- HfVSe2Te2, sheet: GGA-PBEsol net magnetization 0.23 Bohr magnetons per atom
- pyrophanite (manganese(II) titanate), under biaxial strain of -1.5% in the (0001) plane: GGA-PBE net magnetization 0.00 Bohr magnetons per atom
- Fe4SnGe7 (space group Amm2), under biaxial strain of +1% in the (100) plane: GGA-PBE net magnetization 0.40 Bohr magnetons per atom
- nickel chromite (space group Fd-3m), under biaxial strain of +3% in the (001) plane: GGA-PBEsol net magnetization 0.57 Bohr magnetons per atom [measured: unstrained NiCr2O4 (spinel, Fd-3m): saturation moment per atom = 0.0471 μB (4 K)]
- SmB5P (space group P4mm): GGA-PBEsol net magnetization 0.86 Bohr magnetons per atom
- Li8CoO6 (space group P6_3cm): LDA net magnetization 0.33 Bohr magnetons per atom
- Pb3SnRu2O9 (space group P4/mmm), under biaxial strain of -2% in the (100) plane: GGA-PBEsol net magnetization 0.22 Bohr magnetons per atom
- Ni2BiAsO6 (space group Cmcm): PBE+U net magnetization 0.00 Bohr magnetons per atom
- L10 FeNi (space group P4/mmm), +2% equibiaxial strain in (001), other strain components zero: RPBE net magnetization 1.66 Bohr magnetons per atom [measured: unstrained FeNi (alloy, Fm-3m): saturation moment per atom = 1.64 μB (magnetic induction)]
- Nb5Ni4Cu4 (space group I4/m): GGA-PBE net magnetization 0.00 Bohr magnetons per atom
- Sr2Cu3O4Br2 (space group I4/mmm), +1% [001] uniaxial strain: r²SCAN net magnetization 0.09 Bohr magnetons per atom
- Ba2ZrMoO6 (space group Fm-3m), -1.2% [111] uniaxial strain: GGA-PBEsol net magnetization 0.06 Bohr magnetons per atom
- GdOs2Si2 (space group I4/mmm): GGA-PBEsol net magnetization 1.41 Bohr magnetons per atom
- hexagonal gadolinium(III) chloride: revPBE net magnetization 1.75 Bohr magnetons per atom [measured: saturation moment per atom = 1.75 μB]
- HgFeF4 (space group I4/mcm): r²SCAN net magnetization 0.00 Bohr magnetons per atom
- MnPd2Sb (space group P4/mmm), magnetic moments reversed on every other (110) plane: AM05 net magnetization 0.00 Bohr magnetons per atom [measured: MnPd2Sb (phase not stated): saturation moment per atom = 1.1 μB]
- Ti3CrN4 (space group C2/m): GGA-PBE net magnetization 0.14 Bohr magnetons per atom
- La2YTiO6 (space group P3m1): GGA-PBE net magnetization 0.10 Bohr magnetons per atom
- CaNi4O8 (space group R-3m): vdW-DF net magnetization 0.14 Bohr magnetons per atom
- CsGaRe2O6 (space group P4/mmm), strained +2.25% in shear between [100] and [001]: RPBE net magnetization 0.03 Bohr magnetons per atom
- HfCrSb2 (space group P-3m1), at the lattice parameters of TiCrSb2: GGA-PBE net magnetization 0.51 Bohr magnetons per atom
- MnFe6Pt (space group Cmmm), at p = 3 GPa: PW91 net magnetization 2.21 Bohr magnetons per atom
- Na2ZnCrF7 (space group Imma): r²SCAN net magnetization 0.27 Bohr magnetons per atom
- Fe2AlB2 MAB phase: LDA (VWN) net magnetization 0.45 Bohr magnetons per atom [measured: net moment = 0.48 μB/atom (at 2 K, by magnetometry, on a single crystal)]
- half-Heusler MnPtSn (space group F-43m): GGA-PBEsol net magnetization 1.18 Bohr magnetons per atom [measured: saturation moment per atom = 1.17 μB (ground state)]
- ScVNb2O8 (space group C222): GGA-PBEsol net magnetization 0.14 Bohr magnetons per atom
- EuSi3 (space group P4/mmm): r²SCAN net magnetization 0.00 Bohr magnetons per atom
- NdIr3B2 (space group P6/mmm), -1.2% uniaxial strain along [11-20]: LDA net magnetization 0.55 Bohr magnetons per atom
- AgFeMn2O6 (space group R3): r²SCAN net magnetization 0.10 Bohr magnetons per atom
- cesium manganese iodide (space group P6_3/mmc): PW91+U net magnetization 0.00 Bohr magnetons per atom
- γ′-tetrairon nitride, ferromagnetic: GGA-PBE net magnetization 2.00 Bohr magnetons per atom [measured: Fe4N (γ' perovskite-type, Pm-3m): saturation moment per atom = 1.74 μB (powder, 80 K, saturation magnetization)]
- NaV2O5 (space group Pmmn): LAK net magnetization 0.12 Bohr magnetons per atom